When ordered AlP0.5As0.5 (R3m) (+2.25% biaxial strain in the (11-20) plane, other dimensions held) is calculated with HSE06@PBE, the calculated smallest direct gap is 2.689 eV.
We ran PBE0 on InAs (indium arsenide) (-0.8% biaxial strain in the (001) plane) and found that its calculated smallest direct gap is 0.504 eV. Experiment gives unstrained InAs (zincblende, F-43m) a band gap of 0.35 eV (300 K).
We ran GW (G0W0@PBEsol) on TiSnO4 (titanium tin oxide) (Pnc2) (-2.4% uniaxial strain along [010]) and found that its calculated smallest direct gap is 4.242 eV.
We ran GGA-PBEsol on Cu2TaNbS6 (copper tantalum niobium sulfide) (Pmc21) and found that its calculated smallest direct gap is 0.291 eV.
We ran HSE06@PBE on LiNbO3 (lithium niobium oxide) (C2/m) (-2.25% biaxial strain in the (010) plane) and found that its calculated smallest direct gap is 5.554 eV. Experimentally, unstrained LiNbO3 (R3c) has a smallest direct gap of 4.3 eV (single crystal, 298 K, direct transition).
When Sc2TaVO8 (I-4) is calculated with B3LYP, the calculated smallest direct gap is 4.361 eV.
When ordered Sc0.5In0.5N (R-3m) (at 6 GPa) is calculated with GW (G0W0@PBE), the calculated smallest direct gap is 3.331 eV.
We ran WC on ScIn2GaO6 (scandium indium gallium oxide) (R3) and found that its calculated smallest direct gap is 2.215 eV.
When ordered Hf0.5Ti0.5O2 (R-3m) is calculated with r²SCAN, the calculated smallest direct gap is 2.227 eV.
When Ga2Al2P3As (Amm2) (+2.4% uniaxial strain along [010]) is calculated with GGA-PBE, the calculated smallest direct gap is 1.353 eV.
We ran HSEsol on BaAl2ZrO6 (R32) and found that its calculated smallest direct gap is 4.505 eV.
We ran HSE03 on SbInNi2O6 (R3) (+3% biaxial strain in the (0001) plane) and found that its calculated smallest direct gap is 2.343 eV and its largest spin moment on one atom is 1.693 μB. In the lab, unstrained SbInNi2O6 (trigonal corundum-related Ni3TeO6 type, R3) shows an ordered moment of 1.89 μB (for Ni, 1.7 K, neutron powder diffraction).
We ran LDA on Ba2AlNbO6 (barium aluminum niobium oxide) (P4/mmm) and found that its calculated smallest direct gap is 0.746 eV.
When Mo4S5Te3 (Pm) is calculated with GW (G0W0@PBE), the calculated smallest direct gap is 1.389 eV.
When Lu2CdSe4 (lutetium cadmium selenide) (Fd-3m) (+1.5% biaxial strain in the (110) plane) is calculated with GGA-PBE, the calculated smallest direct gap is 0.544 eV.
We ran HSE06@PBE on ordered Ge0.5Si2.5N4 (Pm) (+2.4% biaxial strain in the (010) plane, other dimensions held) and found that its calculated smallest direct gap is 5.372 eV.